DFT results

Within DFT (PBEsol), the (100) surface plane of cubic HfRe in #221 is found to have a specific surface energy of 3.01 J/m^2. αII-VO(PO₄) was studied in r2SCAN+rVV10, where its calculated VBM–CBM gap equals 2.33 eV. The (11̄1) surface plane of triclinic Hf₂Zr₄SiBr₁₂ in #2 was studied in r2SCAN+rVV10 (remark: perhaps lowered by a distortion), where its specific surface energy equals 0.32 J/m^2. Within r2SCAN+U+rVV10, the (001) surface plane of triclinic Cu₁₃O₇ in #2 is found to have a specific surface energy of 0.67 J/m^2. Within r2SCAN meta-GGA, the (213̄1) surface plane of rhombohedral Sc₂MoAl₃ in #166 is found to have a vacuum work function of 3.72 eV. The (0001) surface plane of hexagonal ZnB₆N₆ in #189 was studied in r2SCAN meta-GGA (remark: may be polar), where its specific surface energy equals 0.04 J/m^2. YPtSb in F-43m was studied in HSE06 hybrid DFT, where its calculated VBM–CBM gap equals 0.87 eV. Experiment gives YPtSb (F-43m) a band gap of 0.16 eV (high-temperature resistivity). MoSi2-type Hf₂Cu was studied in r2SCAN meta-GGA, where its ΔEf equals -0.15 eV per atom. Within r2SCAN meta-GGA, tetragonal Pd₂ZnAl₂ in #127 is found to have a volumetric mass density of 7.31 g cm⁻³, a cohesion energy of 4.03 eV per atom and a density of states at the Fermi level of 0.168 per eV per atom. orthorhombic MgZnO₂ in #26 was studied in HSEsol, where its magnetic moment per atom equals 0.00 μ_B/atom. Within r2SCAN+rVV10, the (0001) surface plane of trigonal KHf₂As₃ in #164 is found to have a specific surface energy of 0.69 J/m^2. The (100) surface plane of orthorhombic Mg₂SeS in #62 was studied in r2SCAN meta-GGA, where its specific surface energy equals 0.55 J/m^2. Within r2SCAN+rVV10, chalcopyrite CuGaSe₂ is found to have a magnetic moment per atom of 0.00 μ_B/atom. Within r2SCAN meta-GGA, orthorhombic Na₃CuTe₂ in #72 is found to have a volumetric mass density of 3.86 g cm⁻³, a formation energy ΔEcp relative to the most competing phases of 121 meV/atom and a cohesion energy of 2.70 eV per atom. SrHPO4 in P212121 was studied in HSE06 hybrid DFT, where its calculated VBM–CBM gap equals 7.10 eV. monoclinic Ti₂Nb₄N₃I₂Cl₄ in #12 was studied in r2SCAN+D4, where its volume per atom equals 18.6 Å3/atom. hexagonal CaSnN₂ in #194 was studied in r2SCAN+U ΔSCF, scaled to measurement, where its estimated energy of the first Ce³⁺ 4f–5d absorption band equals 1.99 eV. Within r2SCAN+rVV10, monoclinic Sb₄TeSe₅ in #14 is found to have a volume per atom of 28.9 Å3/atom. Within HSE06 hybrid DFT, hexagonal BaTcO₃ is found to have a calculated minimum direct band gap of 3.00 eV. Within r2SCAN meta-GGA, a neutral Cd vacancy defect (Vac_{Cd}) in orthorhombic Ca₂CdAs₂ in #36 (Cd-rich regime) is found to have an energy of formation of 2.23 eV. hexagonal CsNi₁₂Ge₄Te₈ in #187 was studied in r2SCAN+rVV10, where its volumetric mass density equals 6.05 g cm⁻³, its formation energy ΔEcp relative to the most competing phases equals 45 meV/atom, its cohesion energy equals 4.13 eV per atom and its density of states at the Fermi level equals 0.49 per eV per atom. hexagonal InGaTe₂ in #187 was studied in optB86b-vdW, where its ΔEf equals -0.29 eV per atom. TaPd2Cu in I4/mmm was studied in r2SCAN meta-GGA, where its ΔEf equals -0.32 eV per atom. Within r2SCAN meta-GGA, monoclinic YMg₃BeB₁₅ in #6 is found to have a volume per atom of 9.4 Å3/atom. Within r2SCAN meta-GGA, monoclinic TiO₂ in #12 is found to have a volume per atom of 11.6 Å3/atom. As measured, TiO2 (P42/mnm) has a volume of 10.41 Å³/atom (diffraction). orthorhombic CsSi₁₃P₃ in #59 was studied in r2SCAN+rVV10, where its calculated VBM–CBM gap equals 0.54 eV. Within vdW-DF-cx, trigonal Sc₂ON₂H₂ in #164 is found to have a volumetric mass density of 3.10 g cm⁻³ and a formation energy ΔEcp relative to the most competing phases of 176 meV/atom. Within r2SCAN meta-GGA, monoclinic LuZrCo₂Si₂ in #11 is found to have a calculated VBM–CBM gap of 0.00 eV. NiIrP in P4/nmm was studied in r2SCAN meta-GGA, where its magnetic moment per atom equals 0.00 μ_B/atom. trigonal Sr₆Ru₃O₁₄ in #143 was studied in r2SCAN+rVV10, where its ΔEf equals -2.21 eV per atom. The (101̄0) surface plane of hexagonal TiTaAuN in #186 was studied in r2SCAN meta-GGA, where its vacuum work function equals 4.08 eV. Within r2SCAN+rVV10, MgZnAs2 in Pca21 is found to have a volume per atom of 20.4 Å3/atom.